We ran SCAN on Ta6C5 [C2/m] (on the lattice of W6C5) and found that its computed band gap is 0.00 eV.
We ran DFT-LDA on Sn4SSe3 [Pm] and found that its computed band gap is 0.59 eV. In the lab, Sn4SSe3 (alloy, Pnma) shows a band gap of 0.94 eV (300 K).
We ran PBEsol0 on β-YDS (+1.12% shear strain between [010] and [100]) and found that its computed band gap is 7.14 eV.
We ran DFT (PBE) on Fe6SnGe2Si3 [P3m1, no. 156] and found that its computed band gap is 0.00 eV.
We ran RPBE on La2PbSnS6 [P21/c] (-3.6% uniaxial strain along [100], other dimensions held) and found that its computed band gap is 0.00 eV.
We ran HSE06@PBE on In3GaTe4 [P3m1, no. 156] (-1% biaxial strain in the (0001) plane) and found that its computed band gap is 0.95 eV.
When a two-dimensional structure of Hf2ZrS6 (-1% biaxial strain in its plane) is calculated with rev-vdW-DF2, the computed band gap is 1.04 eV.
We ran HSE06@PBE on Ge8SSe7 [Pm, no. 6] (+2.4% uniaxial strain along [010], other dimensions held) and found that its computed band gap is 1.43 eV.
When Fe2CoPdNi4 [C2/m, no. 12] (+1.5% uniaxial strain along [010]) is calculated with DFT (PBE), the computed band gap is 0.00 eV.
We ran DFT (PBEsol) on yttrium orthoniobate [P-4m2, no. 115] (at 5 GPa) and found that its computed band gap is 1.64 eV. When YNbO4 (C2/c) at ambient pressure is measured, the optical gap is 4.1 eV (absorbance spectrum).
We ran HSEsol on Mo4SSe4Te3 [P3m1, no. 156] (+3% biaxial strain in the (0001) plane) (remark: doubtful: the step to a band edge, which was taken from another method's bands, may not hold here) and found that its computed band gap is 0.00 eV.
We ran DFT (PBEsol) on Mn2SSe [R-3m, no. 166] (+1.2% biaxial strain in the (11-20) plane) (remark: not the ground state) and found that its computed band gap is 0.00 eV.
We ran GFN1-xTB (tight binding) on zirconium disulphide [P42/nmc, no. 137] and found that its computed band gap is 0.67 eV. When ZrS2 (P-3m1) is measured, the band gap is 1.7 eV.
We ran GW (G₀W₀@PBE) on half-Heusler titanium cobalt antimonide (+1.2% uniaxial strain along [110]) and found that its computed band gap is 1.39 eV.
When Sr2CrVO6 [P4/mmm, no. 123] (P4/mmm order with 33% unlike pairs) is calculated with DFT (PBE), the computed band gap is 0.00 eV.
We ran r2SCAN meta-GGA on Ti4Co7Ge6 [Im-3m] (on the lattice of Zr4Co7Ge6) and found that its computed band gap is 0.00 eV.